crystal, space group, system, experimental value, method, volume [Å³/atom]
AlN, "F-43m, No. 216", -, AlN (P63mc): volume 10.43 Å³/atom (diffraction), PBEsol, 10.5
cubic SrF2, -, -, volume 15.54 Å³/atom (diffraction), PBE, 16.8
AgAl4, "I4/mmm, No. 139", -, -, r²SCAN, 16.2
BaZn, "Pm-3m, No. 221", -, -, r²SCAN, 34.0
MoPt2-type VPt2, "Immm, No. 71", -, volume 14.39 Å³/atom (diffraction), PET-OMAD-S (machine-learned potential), 14.2
Sr, "Fm-3m, No. 225", -, volume 56.32 Å³/atom (diffraction), r²SCAN, 56.7
L11 PtAg, R-3m, -, -, SevenNet-l3i5 (machine-learned potential), 16.6
Hf2Ge, "I4/mcm, No. 140", -, -, r²SCAN, 19.2
Cu2HgI4, "P-42m, No. 111", -, volume 32.40 Å³/atom (diffraction), PET-OMat-S+D3(BJ) (machine-learned potential), 32.0
MoPd3, "I4/mmm, No. 139", -, -, PBE, 15.1
cubic ReO3, -, (001) plane strained biaxially by +1.2%, unstrained ReO3 (Pm-3m): volume 13.02 Å³/atom (diffraction), PET-OMat-S (machine-learned potential), 13.9
B2NP, I-42d, -, -, SevenNet-0 (machine-learned potential), 8.4